Calculated properties

Within PBEsol, 1T-LiTiS2 (space group P-3m1) is found to have a density of states N(E) averaged over approximately EF ± 0.2 eV of 0.487 states/eV per atom and a mean Fermi velocity ⟨vF⟩ of 3.895 10⁵ m/s.

Within PET-OMat-S+D3(BJ) (machine-learned potential), HfSiO4 (space group Cmmm) (remark: without LO-TO splitting) is found to have a highest-frequency Γ mode without LO–TO splitting of 851 1/cm. As measured, HfSiO4 (I41/amd) has a highest zone-centre phonon of 1018 cm⁻¹ (Raman spectroscopy).